With r²SCAN+rVV10, we obtain for a fluorite-type RaF₂(331) slab a surface energy of 0.50 J/m².

With phonons alone in r²SCAN, at 300 K, we obtain for Ti₂C (space group Fd3̄m) a mean free path of electrons at 300 K in r2SCAN, with any correction for spin-orbit coupling of 9.5 nm and a phonon-limited resistivity at 300 K in r2SCAN, with any correction for spin-orbit coupling of 27.22 μΩ cm.

Calculations on Ag2S3 (space group Fdd2) with HSE06 yield a calculated band gap of 1.71 eV.

With r²SCAN, we obtain for Sr3Bi2O (space group Pbam) a density of 6.22 g/cm³, an energy above competing phases of 68 meV/atom and a cohesive energy of 3.74 eV/atom.

With r²SCAN+U, we obtain for TiV(PO₄)₂ (space group R3) a volume of 12.2 Å³ per atom.

Calculations on a TlLaI(001) slab (space group P4/nmm) with r²SCAN+rVV10 yield a surface energy of 0.27 J/m².

Calculations on a BaSrTi₂O₆(101) slab (space group P4mm) with r²SCAN yield a surface energy of 1.27 J/m².

Calculations on OsGa₃ (space group P4₂/mnm) with HSE06 yield a calculated least direct gap of 1.47 eV.

Calculations on Sr₃TeO₆ (space group P2₁/c) with HSE06 yield a calculated least direct gap of 5.33 eV and a calculated band gap with spin-orbit coupling of 5.15 eV.

Calculations on CsCuScS3 (space group Cmcm) with r²SCAN+rVV10 yield a density of 3.93 g/cm³, an energy above competing phases of 26 meV/atom and a cohesive energy of 4.50 eV/atom.

Calculations on ZrCoGe (space group Pnma) with r²SCAN+DMFT at 600 K with a fixed double counting yield a daylight transmittance of a metal's 10 nm film by DMFT of 28 %, a paramagnet's gap in DMFT's optics of 0.0 eV, a weight of the conductivity under 0.5 eV by DMFT, as a share of the bands' of 96 %, an absorption coefficient at 5000 nm by DMFT of 19.3 per μm, a reflectance at 5000 nm by DMFT of 78 % and a solar absorptance of a flat surface by DMFT of 48.8 %.

Calculations on Na₂Mg₃F₈ (space group Cmcm) with the Bethe-Salpeter equation for an X-ray absorption spectrum (on r²SCAN's bands) (remark: at one of F's 6 sites) yield a cross-section at the first peak of the F K edge by the Bethe-Salpeter equation of 1.23 Mb.

Calculations on WAl4 (space group Cm) with r²SCAN yield a bulk modulus of 126 GPa.

Calculations on FeV₃(PO₄)₆ (space group R3) with r²SCAN+U yield a shear modulus of 44 GPa and a Young's modulus of 107 GPa.

Calculations on antiperovskite Mn3ZnN (space group Pm-3m) with r²SCAN (remark: the magnetic order is undecided) yield a net magnetic moment of 0.00 μB per atom.

With r²SCAN, we obtain for In₄GeSb₂Te (space group I4̄2m) a formation energy of -0.24 eV per atom.

Calculations on YAu6Si2 (space group P4/mmm) with r²SCAN with the coupling to phonons yield a Sommerfeld coefficient γ in r2SCAN of 10.09 mJ/(mol K²).

With r²SCAN+rVV10, we obtain for gamma-In2Se3 (space group P61) a bulk modulus of 28 GPa. In experiments on it, the bulk modulus is 28.2 GPa (powder, synchrotron X-ray diffraction to 3 GPa).

Calculations on LiCaMgSiN3 (space group C2/m) with r²SCAN with the gap of HSE06, with independent particles yield a highest principal refractive index at 532 nm of 2.13.

With r²SCAN+rVV10, from the optical spectrum, we obtain for NiPdSi₂ (space group Pmc2₁) a plasma energy of the free electrons of 5.15 eV.

With r²SCAN, we obtain for AlGeO₃ (space group P3̄1m) an electronic permittivity of 3.32, a lowest optical vibration at Γ of 202 cm⁻¹ and a highest vibration at Γ, with the longitudinal shift of 850 cm⁻¹.

With HSE06, we obtain for CaSnTeO6 (space group P312) a calculated least direct gap of 4.84 eV.

Calculations on Th₂Ga₄Al₃ (space group Cmce) with the Boltzmann equation for a metal (on r²SCAN's electron-phonon coupling, with PBEsol's spin-orbit correction) yield a mean free path of electrons at 300 K in r2SCAN, with any correction for spin-orbit coupling of 6.1 nm, a phonon-limited resistivity at 300 K of 33.10 μΩ cm, a resistivity at 300 K of a square wire 8 nm wide in r2SCAN, with any correction for spin-orbit coupling of 28.5 μΩ cm, a Drude lifetime of the electrons at 300 K in r2SCAN, with any correction for spin-orbit coupling of 10.6 fs, a ratio of the highest to the lowest resistivity by direction in r2SCAN, with any correction for spin-orbit coupling of 3.46 and a phonon-limited resistivity at 300 K along the best direction in r2SCAN, with any correction for spin-orbit coupling of 19.66 μΩ cm.

Calculations on zincblende ZnSe with r²SCAN yield an electronic permittivity by r2SCAN of 6.39. In the lab, it shows an electronic permittivity of 5.7.

With r²SCAN, we obtain for a LaN₂(111) slab (space group C2/c) a surface energy of 0.80 J/m².

Calculations on Na₂ZnSiO₄ (space group Pc) with r²SCAN yield a largest coupling of a longitudinal thickness vibration of 9.1 %, a largest longitudinal piezoelectric strain coefficient of 12.3 pC/N, a largest longitudinal piezoelectric stress coefficient of 0.86 C/m², a largest transverse coefficient e31,f of a clamped film of 0.99 C/m², a largest longitudinal piezoelectric voltage coefficient of 170.4 mV m/N and a largest harvesting figure e31,f²/ε of 15.9 GPa.

Calculations on a CuAuS(010) slab (space group Cmcm) with r²SCAN yield a surface energy of 0.25 J/m².

With r²SCAN, we obtain for Nb₄AlC₂ (space group P6₃/mmc) a density of 6.98 g/cm³, an energy above competing phases of -5 meV/atom, a cohesive energy of 6.97 eV/atom and a states at Fermi level of 0.25 per eV per atom.

Calculations on Zr₃SnC (space group Cmcm) with r²SCAN yield a density of 7.05 g/cm³, an energy above competing phases of -20 meV/atom, a cohesive energy of 6.36 eV/atom and a states at Fermi level of 0.48 per eV per atom.

Calculations on La₄Bi₂O (space group I4/mmm) with r²SCAN+rVV10 yield a width of the hyperbolic range of photon energy of 0.00 eV, a chroma C* of 3, a lightness L* of 66, a redness a* of 1, a yellowness b* of 3 and a least plasma energy over polarisations of 2.05 eV.

Calculations on Y₃Au₇Si₄ (space group Immm) with r²SCAN yield a net magnetic moment of 0.00 μB per atom.

With r²SCAN, we obtain for Ba₄Zr₃O₁₀ (space group I4/mmm) a static dielectric constant of 40.9.